r2SCAN predicts that ordered Hg0.5Zn0.5S [P63mc] has a lattice constant a of 3.968 Å, a lattice constant c of 13.26 Å, a density of 6.062 g/cm³, a mean distance to the nearest neighbour of 2.388 Å, a shortest distance from Zn to its first shell of neighbours of 2.319 Å and a longest distance from Zn to its first shell of neighbours of 2.397 Å. PBE gives niobium phosphide (NbP) [I41md] a lattice constant a of 3.343 Å, a lattice constant c of 11.44 Å, a density of 6.437 g/cm³ and a mean distance to the nearest neighbour of 2.541 Å. As measured, it has a = 3.334, c = 11.378 Å (β, NbAs type) and a density of 6.48 g/cm³ (β). r2SCAN predicts that palmierite-type Sr3P2O8 has a lattice constant a of 5.394 Å, a lattice constant c of 19.82 Å, a density of 4.517 g/cm³, a mean distance to the nearest neighbour of 1.758 Å, a shortest distance from Sr to its first shell of neighbours of 2.441 Å and a longest distance from Sr to its first shell of neighbours of 2.752 Å. As measured, it has a = 5.378, c = 19.754 Å (diffraction) and a density of 4.53 g/cm³ (trigonal). PBE gives Ti4CN3 [Cmmm] (-0.8% [001] uniaxial strain) a lattice constant a of 6.053 Å, a lattice constant b of 8.558 Å, a lattice constant c of 2.993 Å, a density of 5.259 g/cm³, a mean distance to the nearest neighbour of 2.122 Å and a shortest distance from C to its first shell of neighbours of 2.115 Å.